DFT results

According to HSE06, the (001) surface plane of Zn$_2$ZrGe$_2$ in Cmcm (7.6 Å slab) has a vacuum work function of 4.62 eV.
At the HSE06+D3(BJ) level, the (001) surface of CuP2 in P21/c (3.4 Å film) shows a calculated energy gap of 0.00 eV. In the lab, bulk CuP2 (P21/c) shows a band gap of 1.51 eV (optical absorption edge at room temperature).
According to PBEsol, Mg2La2Sb2N in I4/mmm has a formation energy from the elements of -1.04 eV atom⁻¹.
At the HSE06 level, Zr$_2$N$_2$Se in P6$_3$/mmc shows a formation energy from the elements of -1.80 eV atom⁻¹.
At the TASK level, the (100) surface plane of RhPtNi$_2$ in I-4m2 (3.6 Å slab) shows a net magnetization of 0.85 μ_B/atom.
According to r2SCAN, the neutral Ni vacancy ($\mathrm{V_{Ni}}$) (next to 6 Ir and 6 Ni) in Ir$_4$Ni$_5$ in I4/mmm (supercell of 27 atoms, under nickel-rich conditions) has an E$_f$ of 1.50 eV.
At the r2SCAN level, the (010) surface plane of TiAg$_2$Cu$_3$Al$_4$ in Cm (8.3 Å slab) shows a near-Fermi-level density of states (DOS, window half-width ≈ 0.2 eV) of 0.447 states/eV per atom.
According to r2SCAN, Ba2SeH2 in P-3m1 has an effective mass of electrons of 0.66 m₀.
According to r2SCAN, BaPd$_4$SnP$_2$ in P4/mmm has a near-Fermi-level density of states (DOS, window half-width ≈ 0.4 eV) of 0.538 states/eV per atom.
At the HSE06 level, a neutral H interstitial defect ($\mathrm{H_{i}}$) in Ca$_6$InO$_8$ in Fm-3m (30-atom host supercell, chemical potentials taken from the elemental phases) (remark: doubtful: it includes the strain energy of another functional's geometry) shows an E$_f$ of -3.17 eV.
At the HSE06+D3 level, a two-dimensional structure of copper germanate in C2/m (2-layer stack) (remark: not the ground state) shows an electron affinity of 4.68 eV.
At the optB88-vdW level, a neutral Ga-on-Al antisite (site 4 of 4) in Ga4Al4N7P in Cm (32-atom cell, from the pure elements) (remark: doubtful: it includes the strain energy of another functional's geometry) shows an E$_f$ of 2.18 eV.
At the r2SCAN level, Pd substituting for Pt in Pt2NiCu9 in P-3m1 (1 in 6) shows a substitutional energy of 0.22 eV.
According to PBEsol+DMFT, a neutral Rh vacancy (14-fold site) in YRh4Ga2Al in R-3m (32-atom cell) has a maximum long-time d-shell magnetic moment in the paramagnetic phase of 0.051 Bohr magnetons and a maximum short-time (τ = 0) d-shell moment of 1.168 Bohr magnetons.
According to vdW-DF3-opt1, the (001) surface of Ti5Co6Ni in Immm (17.8 Å film) has a near-Fermi-level density of states (DOS, window half-width ≈ 0.2 eV) of 0.831 states/eV per atom.
According to r2SCAN, a neutral Ga-on-La antisite (8-fold site) in La3YGa4 in P4/mmm (32-atom cell, from the pure elements) has an E$_f$ of 1.40 eV.
According to DD-PBE0, Hg substituting for Cd in CdZnSi2P4 in I-4 (1 in 5) has a calculated largest eigenvalue gap in the neighborhood of the Fermi level of 2.034 eV and a calculated energy of the lowest unoccupied state relative to the highest occupied state of 2.034 eV.
According to LDA, the (100) surface of In3BiTe4 in I4/mmm (12.5 Å film) (remark: doubtful: it includes the strain energy of another functional's geometry) has a surface energy of 0.36 J m⁻².
At the TPSSh level, substitutional Zn on the Al site ($\mathrm{Zn_{Al}}$) (site 2 of 2) in HgAl$_2$S$_4$ in I-4 (substitution level 1/16) shows a calculated largest eigenvalue gap in the neighborhood of the Fermi level of 2.458 eV, a calculated energy of the lowest unoccupied state relative to the highest occupied state of 0.331 eV, a total spin moment per cell of 1 Bohr magnetons and a max. atomic spin moment m$_s$ of 0.097 Bohr magnetons.
According to r2SCAN, a neutral Bi-on-Mg antisite in MgBi2 in C2/m (36-atom cell) (remark: doubtful: the cells may differ in a second way, such as a distortion that only some of them made, so their differences needn't come from the stated change) has a near-Fermi-level density of states (DOS, window half-width ≈ 0.4 eV) of 0.417 states/eV per atom.
At the r2SCAN level, a neutral Sc antisite on the Ag site ($\mathrm{Sc_{Ag}}$) in Sc$_2$PdAg in P4/mmm (supercell size: 32 atoms) shows an avg. 1NN radial relaxation around the defect (+ outward, − inward) of 0.086 angstrom and a largest atomic shift in the host crystal of 0.178 angstrom.
At the r2SCAN level, the neutral Pt vacancy ($\mathrm{V_{Pt}}$) (4-fold site) in Ba$_2$Pt$_3$AuGa$_4$ in P-4m2 (supercell size: 30 atoms) shows a near-Fermi-level density of states (DOS, window half-width ≈ 0.4 eV) of 0.565 states/eV per atom.
According to SevenNet-l3i5+D3(BJ) (machine-learned potential), BeHg5Te6 in Cm has an atomic volume of 32.6 A^3/atom.
According to r2SCAN, a neutral Sr vacancy (10-fold site) in Sr3Cr2O8 in R-3m (26-atom cell) has a near-Fermi-level density of states (DOS, window half-width ≈ 0.4 eV) of 0.375 states/eV per atom, a degree of spin polarisation around E$_F$ of 64.35 %, a total spin moment per cell of 2 Bohr magnetons and a max. atomic spin moment m$_s$ of 0.983 Bohr magnetons.